r2SCAN+rVV10 gives RbSeS4 (space group No. 2) a magnetic moment per atom of 0.0 μ_B/atom.
r²SCAN predicts that the (01-12) NaAu31S16 surface (space group No. 166) has a γ_surf of 0.4 J/m^2.
learned potential, on a structure that it relaxed and DFT didn't predicts that the (210) surface of BaGe2 (space group Pnma) (slab: large) has a MLIP adsorption energy of H (MLIP-relaxed structure, no DFT relaxation) of 0.54 eV.
r2SCAN+rVV10 gives the (10-14) surface of NaNdS2 (space group R-3m) a γ_surf of 0.6 J/m^2.
r²SCAN gives the (100) Bi24V2O41 surface (space group No. 16) a γ_surf of 0.7 J/m^2.
a Pourbaix diagram (r2SCAN, with tabulated energies of ions and oxides) gives Y3GaO6 (space group No. 36) (pH: 7) an aqueous decomposition free energy ΔG_pbx at 1.23 V and pH 7 of 0.12 eV atom⁻¹, an atomic fraction lost to dissolution or gas evolution at pH 7 and 1.23 V (excluding O and H) of 75 % and a Pilling–Bedworth ratio for the O-containing solids formed at pH 7 and 1.23 V of 0.2.
r2SCANh predicts that Ag4Ga3Al(SO4)8 (space group No. 12) has a heat of formation of -1.5 eV atom⁻¹.
Experimentally, As2TeSe2 (amorphous) has an optical gap of 1.01 eV (optical absorption edge). HSE predicts that As2TeSe2 (space group No. 11) has a calculated smallest valence-to-conduction band separation at the same k-point of 0.38 eV and a calculated band gap in the presence of spin-orbit coupling of 0.29 eV.